Mo1 Re1 S1 Te3 in P3m1, trigonal, at 2 GPa by r2SCAN+D3(BJ) → computed band gap 0.00 eV
WMo3Te8 in Pmm2 by DFT (PBE) → computed band gap 0.79 eV
rhombohedral Sb in R-3m, rhombohedral by MS2 → computed band gap 0.00 eV; vs experiment: Sb (amorphous): band gap 0.1 eV
Mo-Rh compound Mo7Rh3 in P3m1, trigonal, on the lattice of Ru7Rh3 by DFT (PBEsol) → computed band gap 0.00 eV
ordered In0.5Ga0.5P0.5As0.5 in I212121, orthorhombic, -1.5% uniaxial strain along [010], other dimensions held by DFT (PBE) → computed band gap 0.28 eV
ordered ZnGa0.5In1.5O4 in R-3m, rhombohedral by HSEsol → computed band gap 2.97 eV
ordered Ge1.5Si1.5N4 in Imm2, orthorhombic, +1% biaxial strain in the (001) plane by optB86b-vdW → computed band gap 2.21 eV
tin oxide SnO2 in Fddd, orthorhombic by HSE06@PBE → computed band gap 3.79 eV; vs experiment: SnO2 (tetragonal, P42/mnm): band gap 3.6 eV
InGaS2 in P-3m1, +1.5% biaxial strain in the (0001) plane by HSE06@PBE → computed band gap 1.47 eV
cesium nickel chloride CsNiCl3 in P63/mmc, hexagonal by vdW-DF-cx → computed band gap 0.93 eV; vs experiment: optical gap 3.51 eV (powder, diffuse reflectance)
silver bismuth oxide AgBiO2 in C2/m, monoclinic by DFT (PBE) → computed band gap 1.17 eV
VReS4, sheet, +2% biaxial strain in its plane by GLLB-SC → computed band gap 1.10 eV
eskolaite (Cr2O3) by WC → computed band gap 1.56 eV; vs experiment: band gap 3.3 eV (mostly optical)
tetragonal BiOCl in P4/nmm, tetragonal, -2% uniaxial strain along [001] by DFT-LDA → computed band gap 2.51 eV; vs experiment: unstrained BiOCl (layered tetragonal, P4/nmm): band gap 3.3 eV (powder, diffuse reflectance)
ordered ZnIn0.5Al1.5O4 in R-3m, rhombohedral, at 12 GPa by HSE06 hybrid DFT → computed band gap 4.90 eV
ordered Si0.5Ge0.5 in R-3m, rhombohedral, +1% biaxial strain in the (0001) plane, other dimensions held by DFT (PBEsol) → computed band gap 0.38 eV; vs experiment: Si0.5Ge0.5 (alloy, amorphous): optical gap 1.45 eV (film, hydrogenated a-Si,Ge:H, about 50 at.% Ge, glow discharge, Tauc plot)
ordered Na0.5Li0.5YS2 in P1, triclinic, Cm order by DFT-LDA → computed band gap 1.57 eV
stannite-type Cu2MnSnS4 by r2SCAN+rVV10 → computed band gap 0.00 eV; vs experiment: band gap 1.59 eV (stannite, direct)
ordered InSe0.75S0.25 in P3m1, trigonal, +2% biaxial strain in the (0001) plane by GW (G₀W₀@PBE) → computed band gap 0.45 eV
ordered Si2.5Ge0.5N4 in Pm, monoclinic by HSE06@PBE → computed band gap 5.45 eV
gallium aluminum antimonide GaAl2Sb3 in I-4m2, tetragonal, -1% uniaxial strain along [001] by PBE0 → computed band gap 1.97 eV
indium aluminum phosphide InAl5P6 in Cm, monoclinic, -3% uniaxial strain along [010] by HSE06@PBE → computed band gap 2.17 eV
calcium bismuth tantalum oxide Ca2BiTaO6 in I4/m, tetragonal by DFT (PBEsol) → computed band gap 2.40 eV
magnesium lanthanum titanium oxide MgLa2TiO6 in R-3, rhombohedral by r2SCAN0 → computed band gap 5.91 eV